Within r²SCAN, Na5C8S2 in Imm2 is found to have a net magnetic moment of 0.00 μB/atom.

AlGaP2 in P-4m2 was studied in r²SCAN, where its bulk modulus equals 89 GPa.

Hf2CaN3 in Pnma was studied in r²SCAN, where its bulk modulus equals 209 GPa.

Ti4LiN4 in I4/mmm was studied in GGA-PBEsol, where its formation energy equals -1.66 eV/atom.

Al3YO6 in Cmcm was studied in r²SCAN, where its calculated least direct gap equals 5.62 eV.

yttrium niobate (YNbO4) in P2/c was studied in HSE06, where its calculated band gap equals 4.98 eV. In experiments on YNbO4 (C2/c), the band gap is 4.1 eV (powder, absorption edge and luminescence excitation).

Mo3CdMgO8 in P63mc (temperature: 300) was studied in Boltzmann equation in PET-MAD, on a structure that the potential relaxed and DFT didn't, where its mean lattice thermal conductivity at 300 K by the Boltzmann equation in a learned potential equals 6.76 W/(m K), its lattice thermal conductivity in its best direction at 300 K by the Boltzmann equation in a learned potential equals 8.25 W/(m K), its lattice thermal conductivity in its worst direction at 300 K by the Boltzmann equation in a learned potential equals 3.78 W/(m K), its ratio of the best direction's lattice thermal conductivity to the worst's at 300 K by the Boltzmann equation in a learned potential equals 2.18, its mean lattice thermal conductivity with one isotope of each element at 300 K by the Boltzmann equation in a learned potential equals 6.97 W/(m K) and its mean width of the phonons, as a share of their frequency, at 300 K by the Boltzmann equation in a learned potential equals 1.40 %.

Rh2Pb2O7 pyrochlore was studied in SCAN, where its density equals 9.26 g/cm³.